Computed values

Q: What does LDA give for C₅H₆O₂ (space group P2₁/c, monoclinic) (under 1.5 GPa)?
A: The calculated bandgap is 2.62 eV.

Q: What does r²SCAN give for Rh₅Pt (space group P6̄2m, hexagonal)?
A: The mean distance to the closest neighbouring atom is 2.700 Å, the lattice parameter a is 4.690 Å, the cell parameter along the c axis is 4.421 Å and the average distance from the Rh site to its 12 nearest neighbors is 2.707 Å.

Q: What does r²SCAN give for Nb₄WSe₁₀ (space group R3m, rhombohedral)?
A: The DOS near E_F (about ±0.4 eV) is 0.580 states/eV per atom.

Q: What does GGA-PBEsol give for CoPtSi (space group P4/nmm, tetragonal)?
A: The heat of formation is -0.60 eV per atom.

Q: What does SCC-DFTB+LJ (tight binding) give for C₁₈H₁₆S₂ (space group P2₁/c, monoclinic) (under 4.5 GPa) (remark: doubtful)?
A: The hole conductivity effective mass (directional harmonic mean) is 3.002 mₑ.

Q: What does r2SCANh give for Mg₄ZnSeTe₄ (space group I4̄m2, tetragonal)?
A: The calculated direct band gap is 2.946 eV.

Q: What does PET-OMat-S (machine-learned potential) give for CePt (space group R3̄m, rhombohedral)?
A: The average volume per atom is 20.1 Å³/atom.
Experiment gives CePt (Cmcm) a volume of 23.78 Å³/atom (diffraction).

Task: estimate the PET-OMAD-S (machine-learned potential) result for Ga₅Al₂N₇ (space group Imm2, orthorhombic) (Imm2 configuration, 29% heteroatomic pairs).
Answer: lowest optical phonon frequency at Γ (imaginary shown as negative) 93.56 1/cm

Q: What does revTPSS give for TiRhCu₂ (space group I4/mmm, tetragonal)?
A: The DOS near E_F (about ±0.2 eV) is 0.410 states/eV per atom and the mean Fermi speed is 3.858 10⁵ m/s.

Task: estimate the r2SCAN+D3(BJ) result for C₆H₄ClNO₂ (space group P1, triclinic) (under 6 GPa).
Answer: lattice parameter a 3.309 Å, b 6.384 Å, cell parameter along the c axis 6.619 Å, crystallographic density D_x 2.152 g/cm^3, mean distance to the closest neighbouring atom 1.206 Å and shortest H–neighbor distance in the first coordination shell 1.075 Å
In experiments on C6H4ClNO2 (P1), a = 3.678, b = 6.937, c = 7.037 Å (single crystal, 90 K, single-crystal X-ray diffraction, on the paper's own axes).

Q: What does GGA-PBEsol give for NbTa₂Fe₃ (space group P4/mmm, tetragonal)?
A: The B_0 is 233 GPa.

Q: What does r2SCAN+rVV10 give for Ag2PdO2 (space group Immm) (-1% biaxial strain in the (010) plane)?
A: The calculated direct band gap is 1.064 eV.

Task: estimate the HSE06+D3(BJ) result for W2N3 (space group P63/mmc) (+3.6% uniaxial strain along [0001], other dimensions held).
Answer: DOS near E_F (about ±0.2 eV) 0.276 states/eV per atom, energy relative to the unstrained structure 5.272 meV/atom and uniaxial stress (tension positive) 3.623 GPa

Task: estimate the PET-OMat-S (machine-learned potential) result for MgZnGa (space group P6₃/mmc, hexagonal).
Answer: average volume per atom 18.1 Å³/atom

Q: What does GGA-PBEsol give for LuCuO₃ (space group R3̄c, rhombohedral) (in the unit cell of LaCuO₃)?
A: The calculated bandgap is 0.00 eV.

Task: estimate the SevenNet-l3i5 (machine-learned potential) result for BeCd₃Se₂Te₂ (space group Pmm2, orthorhombic).
Answer: Hill shear modulus 15.04 GPa, VRH Young's modulus 40.32 GPa, Poisson's ratio (Voigt–Reuss–Hill average) 0.341, speed of sound (longitudinal, polycrystalline) 3.413 km/s, aggregate shear-wave velocity V_S 1.677 km/s and θ_D from the mean sound velocity 181.5 K

Task: estimate the GGA-PBEsol result for Ta₆PdSn (space group P3, trigonal) (remark: doubtful: the average over energy may be far from the value at the Fermi level itself, and can even change the other way).
Answer: DOS near E_F (about ±0.4 eV) 1.020 states/eV per atom

Task: estimate the r²SCAN result for RuTi₃Al₄ (space group P4/mmm, tetragonal) (in the unit cell of RuCu₃Al₄).
Answer: mean distance to the closest neighbouring atom 2.545 Å and average distance from the Ti site to its 8 nearest neighbors 2.578 Å

Task: estimate the GGA-PBEsol result for Ta₂TiGe (space group Cmcm, orthorhombic).
Answer: heat of formation -0.21 eV per atom

Task: estimate the MACE-MPA-0 (machine-learned potential) result for CoAuPd4Sn6 (space group P-3m1).
Answer: B_0 90 GPa

Task: estimate the r²SCAN result for L12 UAl₃ (uniaxial strain ∥ [001]: +2.25%) (remark: not the ground state; doubtful; without LO-TO splitting).
Answer: maximum zone-center phonon frequency (no LO-TO splitting) 268 1/cm

Q: What does HSE06 give for Pb3Sn2CdTe6 (space group C2/m) (at 1.5 GPa)?
A: The largest Cd–ligand distance in the first coordination shell is 3.073 Å and the volume change is -3.147 %.

Q: What does rSCAN give for Bi₂RuAlO₆ (space group R3̄, rhombohedral)?
A: The DOS near E_F (about ±0.2 eV) is 0.418 states/eV per atom, the spin polarisation near the Fermi level is -99.87 % and the largest on-site spin moment is 0.768 μB.

Q: What does GGA-PBEsol give for ZrTi₂NiSi₄ (space group Pm, monoclinic)?
A: The lattice parameter a is 4.932 Å, the b is 3.712 Å, the cell parameter along the c axis is 6.677 Å, the crystallographic density D_x is 4.935 g/cm^3, the mean distance to the closest neighbouring atom is 2.415 Å and the β (conventional cell) is 99.81 deg.